Computed values

Task: estimate the PET-OMAD-S+D3(BJ) (machine-learned potential) result for Ga2AlAs3 in Imm2 (+2% biaxial strain in the (001) plane) (remark: without LO-TO splitting).
Answer: highest optical phonon frequency at Γ 350 cm⁻¹

Q: What does PBE give for LuAu2In in Fm-3m?
A: The volume is 20.8 Å3/atom.
In experiments on it, the volume is 19.84 Å³/atom (diffraction).

Q: What does MACE-MPA-0 (machine-learned potential) give for O₄TaTi in P4̄m2?
A: The volume is 10.5 Å3/atom.

Q: What does PBEsol give for Ba₂O₆TiZr in Amm2 (+1.5% isotropic strain within the (001) plane)?
A: The lattice parameter a is 8.184 angstrom, the unit cell dimension b is 5.920 angstrom, the c-axis lattice parameter is 5.812 angstrom, the density is 6.013 g/cc, the mean nearest-neighbor separation is 2.122 angstrom and the shortest Ba–neighbor distance in the first coordination shell is 2.785 angstrom.

Task: estimate the SevenNet-0 (machine-learned potential) result for Sn2GePb in P3m1.
Answer: B_0 34 GPa

Task: estimate the PBEsol result for AsTe in Fm-3m.
Answer: lattice parameter a 5.836 angstrom, density 6.766 g/cc, mean nearest-neighbor separation 2.918 angstrom, shortest As–neighbor distance in the first coordination shell 2.918 angstrom and first-shell As bond distance (max.) 2.918 angstrom

Task: estimate the r2SCAN+D3(BJ) result for Hg2TeO3 in Pma2.
Answer: lattice parameter a 11.28 angstrom, unit cell dimension b 5.873 angstrom, c-axis lattice parameter 3.556 angstrom, density 8.131 g/cc, mean nearest-neighbor separation 1.988 angstrom and shortest O–neighbor distance in the first coordination shell 1.861 angstrom
In the lab, it shows a = 10.576, b = 5.958, c = 3.749 Å (diffraction, on the paper's own axes) and a density of 8.108 g/cm³ (magnolite, calculated from X-ray cell).

Q: What does PBEsol give for anatase-type zirconia?
A: The v_t (polycrystal) is 2.804 km/s and the Debye temperature from elastic wave velocities is 390.6 K.
Experimentally, ZrO2 (phase not stated) has a transverse speed of sound of 3660 m/s (ceramic, sample density 5.70 g/cm3).